1. Mo1 O6 W1 in #4, +2% (001) biaxial strain, out-of-plane dimension fixed: PBE (remark: doubtful) effective mass of electrons 0.45 mₑ
2. Pt1 Se2 Ta1 Te2 in #10: r2SCAN+rVV10 (remark: doubtful: it includes the strain energy of another functional's geometry) formation enthalpy -0.39 eV atom⁻¹
3. Ge4 Ni1 Pd2 Pt1 in #6, -2.4% (001) biaxial strain, out-of-plane dimension fixed: PBEsol average nearest-neighbor distance ⟨dNN⟩ 2.407 Å, shortest Pt nearest-neighbour distance 2.499 Å, longest Pt bond length in the first coordination shell 2.898 Å
4. h-BN in P63/mmc: HSE06@PBE calculated lowest direct band-gap energy E_dir 4.833 eV; vs observed: BN (hexagonal (layered), P63/mmc): smallest direct gap = 6.42 eV (film, 300 K, photocurrent excitation spectroscopy)
5. HfSe2 in Fm-3m: WC calculated bandgap 0.00 eV; vs observed: HfSe2 (1T): band gap = 1.1 eV (indirect)
6. Au1 I1 Te2 in #51: PBE+D3 atomic volume 31.2 Å^3/atom; vs observed: volume = 30.24 Å³/atom (diffraction)
7. Al1 Na1 Si1 in #129: PBEsol formation enthalpy -0.09 eV atom⁻¹
8. As1 Cd2 Cl1 in #156, +2.4% (0001) biaxial strain, out-of-plane dimension fixed: PW91 (remark: doubtful) energy relative to the unstrained structure 8.283 meV per atom